First-principles data

BaPt4As6 [C2/c, no. 15] was studied in r²SCAN, where its unit cell dimension a equals 8.751 angstrom, its b equals 8.385 angstrom, its unit-cell edge length c equals 12.07 angstrom and its angle between the a and c axes of the conventional cell equals 90.71 °. Experiment gives it a = 8.688, b = 8.333, c = 11.971 Å (X-ray diffraction, on the paper's own axes).
The (010) surface of MgPd6Zn5 [Cmmm] (6.1 Å film) was studied in r2SCAN+D3(BJ), where its E_vac − E_F equals 4.5 eV.
Within r²SCAN, half-Heusler TiPtGe is found to have a theoretical maximum gap around the Fermi energy of 1.092 eV and a theoretical energy gap between occupied and unoccupied states of 1.092 eV.
Ru2CoNi(11-20) [P-6m2, no. 187] (3.9 Å thick) was studied in r²SCAN, where its near-Fermi-level density of states (DOS, window half-width ≈ 0.2 eV) equals 1.222 states/eV per atom, its spin polarization near E_F equals -34.68 % and its largest local magnetic moment (spin contribution) equals 1.984 μB.
Within GGA-PBEsol, Ta2Ru [I4/mmm, no. 139] is found to have an E_f of -0.3 eV/atom.
Within r2SCAN+D3(BJ)-ATM, a neutral hydrogen vacancy in carbon nitride imide (HC2N3) (48 atoms per supercell, pure elements as reference) is found to have an E_form of 2.3 eV.
Pd6SiSb2(10-10) [P-62m, no. 189] (18.1 Å thick) was studied in MVS, where its E_vac − E_F equals 4.8 eV.
ordered Cd0.6Zn0.4Se0.2Te0.8(11-20) [R3m, no. 160] (4.4 Å thick) was studied in GGA-PBEsol, where its valence band maximum below the vacuum level equals 5.4 eV.
Iron substituting for arsenic in famatinite-type Cu3AsSe4 (site fraction 1/4) was studied in r²SCAN, where its near-Fermi-level density of states (DOS, window half-width ≈ 0.4 eV) equals 0.424 states/eV per atom, its spin polarization near E_F equals 10.13 %, its total magnetic moment per cell equals 3.269 μB and its largest local magnetic moment (spin contribution) equals 3.452 μB.
Ni2AgAl3 [P4/mmm, no. 123] was studied in GGA-PBEsol, where its near-Fermi-level density of states (DOS, window half-width ≈ 0.4 eV) equals 0.324 states/eV per atom, its G_H equals 55.54 GPa, its E_Hill equals 147.7 GPa, its elastic stiffness coefficient c11 equals 206.8 GPa, its elastic stiffness coefficient c12 equals 110.7 GPa and its elastic stiffness coefficient c13 equals 129.5 GPa.
Within r²SCAN, Cr substituting for W in Ta2WMn [Fm-3m] (12.5% Cr) is found to have a near-Fermi-level density of states (DOS, window half-width ≈ 0.4 eV) of 0.639 states/eV per atom.
Within GGA-PBEsol, the (110) surface of HfTiMoNi [P4mm] (6.7 Å film) is found to have a specific surface energy of 2.3 J m-2.
HfZrTaTe2Se4 [Cm, no. 8] was studied in DFT-LDA, where its theoretical VBM–CBM gap equals 0.0 eV.
Ag2Cu5 [I4/mmm, no. 139] was studied in r²SCAN, where its volume equals 13 Å3/atom.
Lead substituting for tin (site 1 of 2) in LaRh4Sn6 [I-42m, no. 121] (site fraction 1/18) was studied in rev-vdW-DF2, where its near-Fermi-level density of states (DOS, window half-width ≈ 0.4 eV) equals 0.451 states/eV per atom.
SrCrMn2F8 [Cmmm, no. 65] was studied in PBEsol+DMFT (remark: not the ground state), where its largest long-lived d-shell local moment in the paramagnetic state equals 4.926 μB and its largest unscreened (instantaneous) d-shell local moment equals 4.933 μB.
Within GGA-PBEsol, Cd2Hg4Zn6Te9Se3 [Fmm2, no. 42] is found to have a volume of 30 Å3/atom.
A neutral Hf vacancy in HfTiWGe6 [P2] (36-atom cell) was studied in GGA-PBEsol, where its near-Fermi-level density of states (DOS, window half-width ≈ 0.4 eV) equals 0.365 states/eV per atom.
BaMgGa3 [I-4m2, no. 119] was studied in PET-OMAD-S (machine-learned potential), where its volume equals 23 Å3/atom.
The (100) surface of SrS3 [Aea2] (10.1 Å film) was studied in GGA-PBEsol, where its theoretical min. direct gap equals 0.953 eV.
The (10-10) surface of YIrBi [P-62m] (13.1 Å film) was studied in HSE, where its theoretical VBM–CBM gap equals 0.0 eV.
TaTi3V6W2 [R3m] was studied in HSE, where its volume equals 15 Å3/atom.
Within r²SCAN, hafnium substituting for tantalum in TaSnSe2 [P63/mmc, no. 194] (site fraction 1/8) is found to have a near-Fermi-level density of states (DOS, window half-width ≈ 0.4 eV) of 0.419 states/eV per atom.
Y6Al2N(111) [Fm-3m, no. 225] (16.4 Å thick) was studied in r2SCAN+SOC, where its near-Fermi-level density of states (DOS, window half-width ≈ 0.2 eV) equals 0.901 states/eV per atom.
ordered AlP0.25As0.75 [Amm2, no. 38] was studied in rSCAN, where its theoretical maximum gap around the Fermi energy equals 1.643 eV and its theoretical energy gap between occupied and unoccupied states equals 1.643 eV.
Within GGA-PBEsol, Ba4AgP [P2/m, no. 10] is found to have a theoretical VBM–CBM gap of 0.0 eV.
Within PET-OMAD-S+D3(BJ) (machine-learned potential), SrZrPdTe3 [P21/m, no. 11] is found to have a G_H of 28.15 GPa, an E_Hill of 72.33 GPa, a VRH Poisson's ratio of 0.285, a polycrystalline longitudinal sound velocity of 3.587 km/s, a polycrystalline shear wave velocity of 1.968 km/s and an elastic-constant Debye temperature T_D of 222.1 K.
Within r2SCAN+rVV10, Co8Pt3 [C2/m] (remark: doubtful: it includes the strain energy of another functional's geometry) is found to have an E_f of -0.1 eV/atom.
Fr3KBr2Cl2 [Cmmm] was studied in DD-RSH-CAM, where its theoretical VBM–CBM gap equals 7.1 eV.
Within r²SCAN, YScSe2(11-20) [R3m, no. 160] (3.8 Å thick) is found to have a specific surface energy of 0.8 J m-2.
Lead substituting for aluminum (site 2 of 2) in Ga4Al3As7 [P1, no. 1] (site fraction 1/6) was studied in r2SCAN+rVV10 (remark: doubtful: the moment doesn't fit the electron count, so bands are partly filled on this k-mesh), where its total magnetic moment per cell equals 0.815 μB and its largest local magnetic moment (spin contribution) equals 0.094 μB.
CeRuSn [C2/m, no. 12] was studied in MGGAC (remark: doubtful: the average over energy may be far from the value at the Fermi level itself, and can even change the other way), where its near-Fermi-level density of states (DOS, window half-width ≈ 0.2 eV) equals 0.862 states/eV per atom.